Formula & Space group & System & Theory & Remark & Result & experiment \\
\hline
Ti$_{2}$ZnN & R$\bar{3}$m, No. 166 & +1.6% strain applied along the [1$\bar{1}$00] axis & DFT-PBEsol & - & volume per atom 13 Å³ per atom & - \\
La$_{4}$AgS$_{7}$ & C2/m, No. 12 & - & DFT-PBEsol & - & electronic density of states near the Fermi level (within about 0.4 eV) 0.059 states/eV per atom & - \\
Sc$_{2}$BiS & R$\bar{3}$m, No. 166 & - & MACE-MPA-0 (machine-learned potential) & - & lowest zone-center optical phonon frequency (negative if imaginary) 112.3 cm^-1 & - \\
InGa2NAsP & Pm & Pm order with 56% unlike pairs & DFT-PBEsol & - & formation energy from the elements -0.2 eV/atom & - \\
NaNdO$_{2}$ & R$\bar{3}$m, No. 166 & pressure: 3 GPa & DFT-PBEsol & - & relative volume variation -3.789 % & - \\
La$_{2}$Co$_{4}$InGa$_{3}$ & P$\bar{4}$m2, No. 115 & - & TASK & - & electronic density of states near the Fermi level (within about 0.2 eV) 0.567 states/eV per atom & - \\
InAl$_{4}$PSb$_{4}$ & I$\bar{4}$, No. 82 & pressure: 1 GPa & DFT-HSE06 & - & relative volume variation -1.618 % & - \\
FeTi2Si2 & Immm & - & DFT-PBEsol & - & electronic density of states near the Fermi level (within about 0.2 eV) 0.720 states/eV per atom; G$_{VRH}$ 110.7 GPa; modulus of elasticity (Hill average) 276.0 GPa; Poisson's ratio (Hill) 0.247; longitudinal sound velocity v$_{l}$ (polycrystalline) 8.037 km/s; shear sound speed (polycrystalline) 4.660 km/s & - \\
BaMnSb2 & P4/nmm & - & DFT-PBEsol & - & volume per atom 29 Å³ per atom & BaMnSb2 (I4/mmm): volume = 31.22 Å³/atom (diffraction) \\
FeCo2Ir2ZnGa2 & P-4m2 & - & DFT-r2SCAN & - & crystal density 12.37 g cm⁻³; avg. NN distance r$_{NN}$ 2.545 Å & - \\
SrIn & R$\bar{3}$m, No. 166 & relaxed from R$\bar{3}$m & DFT-HSE06 & - & electronic density of states near the Fermi level (within about 0.2 eV) 0.212 states/eV per atom; mean magnitude of the group velocity on the Fermi surface 3.144 10⁵ m/s; G$_{VRH}$ 15.28 GPa; modulus of elasticity (Hill average) 37.25 GPa; C$_{11}$ 47.47 GPa; C$_{12}$ 20.02 GPa & - \\
Mn$_{4}$Ni$_{5}$ & I4/mmm, No. 139 & - & DFT-PBEsol & not the ground state & magnetization M 1.6 μ_B/atom & - \\
In$_{4}$AlPAs$_{4}$ & Cm, No. 8 & +1% (001) biaxial strain & DFT-HSE06 & - & calculated electronic band gap 0.9 eV & - \\
Co2Pd4Ni3 & C2/m & - & DFT-PBEsol & - & ⟨d$_{NN}$⟩ (Pd site, 12-fold coordination) 2.634 Å & - \\
WB4 & Immm & +3.38% shear strain between [100] and [010] & DFT-HSE06 & - & electronic density of states near the Fermi level (within about 0.2 eV) 0.063 states/eV per atom; strain energy E$_{s}$ 9.325 meV atom⁻¹; shear stress σ$_{s}$ 10.56 GPa & - \\
SrPd$_{2}$SnP & I4mm, No. 107 & +1.2% (001) biaxial strain & DFT-r2SCAN & - & unit cell dimension a 4.508 Å; unit cell dimension c 10.26 Å; crystal density 7.170 g cm⁻³; avg. NN distance r$_{NN}$ 2.673 Å; minimum first-shell coordination distance d$_{min}$ of Sn 2.650 Å; d$_{max}$ from Sn to its first coordination shell 2.685 Å & - \\
TiPdNiGa & F$\bar{4}$3m, No. 216 & - & DFT-PBEsol & - & formation energy from the elements -0.6 eV/atom & - \\
sodium monouranate & I4/mmm, No. 139 & - & DFT-r2SCAN & without LO-TO splitting & highest optical phonon frequency at Γ 738 cm^-1 & - \\
In2Sb4O8BrCl & I4/mmm & - & DFT (LDA) & doubtful: it includes the strain energy of another functional's geometry & formation energy from the elements -1.6 eV/atom & - \\
HfGe$_{2}$SiO$_{8}$ & Cmmm, No. 65 & - & AM05 & - & directionally averaged hole effective mass (harmonic mean) 1.723 m0 & - \\
V5Ni & P63/mmc & - & BLYP & - & electronic density of states near the Fermi level (within about 0.4 eV) 1.222 states/eV per atom & - \\
CoAu5Ga2Bi2 & P3m1 & - & OFR2 & - & electronic density of states near the Fermi level (within about 0.2 eV) 0.438 states/eV per atom & - \\
BaInP & P63/mmc & - & PET-OMat-S (machine-learned potential) & without LO-TO splitting & highest optical phonon frequency at Γ 210 cm^-1 & - \\
SrFe$_{2}$O$_{4}$ & Imma, No. 74 & - & rigid-ion Morse (force field) & doubtful: it relaxed to a cell whose proportions differ from the given one's by over 8% & volume per atom 12 Å³ per atom & SrFe2O4 (P21/c): volume = 14.32 Å³/atom (diffraction) \\
BaCaTi$_{2}$O$_{6}$ & Pmm2, No. 25 & - & evGW0@r2SCAN & - & calculated minimum direct band gap 4.602 eV & - \\
Cs$_{2}$SCl$_{4}$Br$_{2}$ & I4/mmm, No. 139 & - & DFT-PBEsol & - & formation energy from the elements -1.1 eV/atom & - \\
Sr2Ti2As2OF2 & I4/mmm & - & DFT-PBEsol & - & volume per atom 17 Å³ per atom & - \\
IrNi$_{3}$Ge$_{2}$Si$_{2}$ & Pm, No. 6 & -2.4% strain applied along the [001] axis & DFT-r2SCAN & - & unit cell dimension a 5.286 Å; cell parameter along the b axis 3.460 Å; unit cell dimension c 5.750 Å; crystal density 8.997 g cm⁻³; avg. NN distance r$_{NN}$ 2.327 Å; minimum first-shell coordination distance d$_{min}$ of Ni 2.262 Å & - \\
VPd3 & Pm-3m & - & MACE-MPA-0 (machine-learned potential) & - & lowest zone-center optical phonon frequency (negative if imaginary) 119.7 cm^-1 & - \\
HfTiV$_{2}$Ge$_{2}$ & Cmcm, No. 63 & - & DFT-r2SCAN & - & electronic density of states near the Fermi level (within about 0.4 eV) 0.563 states/eV per atom; relative energy E$_{rel}$ (reference: I4mm ordering) 2.645 meV atom⁻¹ & - \\
W$_{5}$Ta & P4/mmm, No. 123 & - & DFT-r2SCAN & - & formation energy from the elements -0.1 eV/atom & - \\
BaCa$_{3}$Rh$_{6}$Cu$_{2}$ & R3m, No. 160 & - & vdW-DF-cx & - & electronic density of states near the Fermi level (within about 0.4 eV) 0.961 states/eV per atom & - \\